[MACE-MPA-0 (machine-learned potential)] Zn2HfSiO6 [R3, no. 146]: volume = 10.3 Å³ per atom
[DFT (PBE)] Be2RuPt [P4/mmm, no. 123], at p = 6 GPa: volume = 10.8 Å³ per atom
[DFT (PBEsol)] L10 AuCu [P4/mmm, no. 123], -0.5% (001) biaxial strain: volume = 14.4 Å³ per atom [experimental value: unstrained AuCu (P4/mmm): volume = 14.39 Å³/atom (diffraction)]
[DFT (r2SCAN)] cubic rhenium(VI) oxide, initial structure: R-3c: volume = 13.1 Å³ per atom [experimental value: volume = 13.02 Å³/atom (diffraction)]
[DFT (PBE)] hexagonal InGaO3 [P63/mmc], +0.5% uniaxial strain along [0001]: volume = 12.1 Å³ per atom [experimental value: unstrained InGaO3 (P63/mmc): volume = 11.42 Å³/atom (diffraction)]
[DFT (PBEsol)] CuAg3O2 [R-3m]: volume = 16.1 Å³ per atom
[MACE-MPA-0 (machine-learned potential)] MgZn2O3 [P3m1], at 2 GPa: volume = 12.2 Å³ per atom
[SevenNet-l3i5 (machine-learned potential)] VNbO4 [Imm2]: volume = 19.1 Å³ per atom
[PBE+U] Na5FeF8 [R-3m]: volume = 14.9 Å³ per atom
[DFT (PBE)] Ni3Cu [Cmmm]: volume = 11.2 Å³ per atom
[DFT (PBE)] tetragonal Ruddlesden-Popper Sr3Hf2O7 [I4/mmm, no. 139], -1.6% (001) biaxial strain: volume = 14.7 Å³ per atom
[PET-OMat-S (machine-learned potential)] NaO [P-62m]: volume = 12.8 Å³ per atom [experimental value: volume = 12.48 Å³/atom (diffraction)]